First-principles data

CuNbF6 in R-3 by r2SCAN+rVV10 -> volume 13.0 Å³/atom
CrGa4 in Im-3m by r2SCAN -> lowest optical vibration at Γ 75 cm⁻¹, highest vibration at Γ, without the longitudinal shift 341 cm⁻¹
Zr2Al3 in Fdd2 by r2SCAN -> shear modulus 76 GPa, Young's modulus 186 GPa
ZnBe2Te3 in Cc by HSE06, with r2SCAN's spin-orbit correction -> calculated band gap in the cell 2.49 eV
Mn6Fe7 in C2/m, along: 0 0 1 by r2SCAN -> ideal tensile strength along c 3.48 GPa, tensile strain at the peak stress 14 %
Li3TbTe3 in R-3 by G₀W₀@HSE06 (remark: 4f levels left out) -> least direct gap by G0W0 from HSE06 3.74 eV, excess of the least direct gap over the band gap by G0W0 from HSE06 0.47 eV
CaP in P-62m, (10-10) facet by r2SCAN+rVV10 -> surface energy 1.24 J/m2
Th3P4-type La3Te4 by r2SCAN, Reuss's bound at 300 K -> Reuss bulk modulus at 300 K by r2SCAN 48.7 GPa [observed: bulk modulus = 50 GPa (experimental value quoted in Table 1)]
ScZr2N2 in Immm by r2SCAN -> shear modulus 98 GPa, Young's modulus 246 GPa
Na3N in Pm-3m by r2SCAN -> volume 26.1 Å³/atom [observed: volume = 26.37 Å³/atom (293 K, diffraction)]
ullmannite-type IrSbSe by a photovoltaic cell's simulation (drift-diffusion, with HSE06's gap and AMSET on r2SCAN's bands) -> cell efficiency under the lamp 15.9 %, fill factor under the lamp 78 %, short-circuit current per watt under the lamp 256 mA/W, open-circuit voltage under the lamp 0.80 V
La2Co17 in R-3m by r2SCAN, harmonic -> lowest optical phonon at Γ (negative if imaginary) by r2SCAN 54 cm⁻¹, highest phonon at Γ without the LO shift by r2SCAN 310 cm⁻¹, lowest phonon among the waves that double the cell (negative if imaginary) by r2SCAN -79 cm⁻¹, most imaginary phonon (negative, or 0 if there is none) by r2SCAN -79 cm⁻¹, top of the phonon spectrum by r2SCAN 310 cm⁻¹
TaNiP in P-62m, double counting: fixed, bands: r2scan, kelvin: 600 by r2SCAN+DMFT at 600 K with a fixed double counting -> magnetic ions' share of the states at the poorer edge of the gap by DMFT, taken as 0 if there is no gap or a wide band sets it 0.00 %
Zr6Rh7Ga16 in Fm-3m by r2SCAN -> density 8.49 g/cm³, energy above competing phases 40 meV/atom, cohesive energy 4.76 eV/atom, states at Fermi level 0.56 per eV per atom
Ba2MgTe3 in Pnma, compare: mixture by RPBE -> band gap in RPBE 1.83 eV
CaGeTe2 in Pm by the RPA on a reaction (on r2SCAN's orbitals) -> energy to give off solid Te by the RPA -0.15 eV per Te atom
B2 RuGa in Pm-3m, (221) facet by r2SCAN -> surface energy 2.15 J/m2
M-type ErTaO4 by r2SCAN (remark: 4f levels left out) -> calculated band gap 4.66 eV
NaGaTe2 in I4/mcm by AFQMC on cohesion (against r2SCAN+rVV10) -> correction by AFQMC to the cohesive energy -0.08 eV per atom
Ti4AgC3 in P6_3/mmc by r2SCAN (remark: the magnetic order is undecided) -> magnetic moment 0.03 μB/atom
SrIn2I8 in C2/m, (311) facet by r2SCAN+rVV10 -> surface energy 0.16 J/m2
6H-BaFeO3 by r2SCAN -> bulk modulus 143 GPa [observed: BaFeO3 (Pm-3m): bulk modulus = 120 GPa (powder X-ray diffraction in a diamond-anvil cell to 50 GPa)]
SrCuZn2Ge in I4mm by r2SCAN -> formation energy -0.33 eV/atom
GdNi4B in P6/mmm by r2SCAN -> volume 12.3 Å³/atom
CaV2O4 in Pnma, element: V by PBEsol+U+V (U and V by linear response) -> largest moment of an atom by PBEsol+U+V 1.51 μB
Ca8Zn3CoSi8O28 in P-4 by r2SCAN+U -> bulk modulus 99 GPa
In5Se6 in C2/m by r2SCAN+rVV10 -> density 6.29 g/cm³, energy above competing phases 32 meV/atom, cohesive energy 3.31 eV/atom, states at Fermi level 0.21 per eV per atom
α-PbAlO(BO3) by r2SCANh -> formation energy -2.55 eV/atom
Na2ZrGe2O7 in P-1 by HSE06 -> calculated band gap 5.65 eV
Sc6Rh7Al16 in Fm-3m by linear response in PBEsol -> electron-phonon coupling λ 0.67
Nb3B2 in P4/mbm, (210) facet by r2SCAN -> surface energy 3.33 J/m2
kesterite-type Cu2ZnSiTe4, (101) facet by r2SCAN+rVV10 -> surface energy 0.53 J/m2